[DFT (r2SCAN)] La2NiCuSi4 (space group Amm2): V/N = 18 Å3/atom
[DFT (r2SCAN)] Rb3AgPb2F9 (space group P-3m1): V/N = 20 Å3/atom
[DFT (r2SCAN)] Sc6ZnAl5 (space group Cmmm): V/N = 19 Å3/atom
[DFT (r2SCAN)] La2PdPt4Sb3 (space group P-4m2): V/N = 22 Å3/atom
[r2SCAN+rVV10] K3Pm2DyS6 (space group C2/m): V/N = 26 Å3/atom
[DFT (r2SCAN)] PbCe2Si2S8 (space group Cc): V/N = 24 Å3/atom
[DFT (r2SCAN)] SrFe4Sn6 (space group Fmm2): V/N = 21 Å3/atom
[DFT (r2SCAN)] W2RhIr (space group Pmm2): V/N = 15 Å3/atom
[DFT (r2SCAN)] TlHP2O7 (space group P21/c): V/N = 13 Å3/atom; vs experimental value: volume = 12.65 Å³/atom (295 K, diffraction)
[r2SCAN+rVV10] FrPu2Cl7 (space group Cmmm): V/N = 33 Å3/atom
[DFT (r2SCAN)] Nb2CrMn3 (space group R-3m): V/N = 14 Å3/atom
[DFT (r2SCAN)] La2Cu3InGe4 (space group P-4m2): V/N = 19 Å3/atom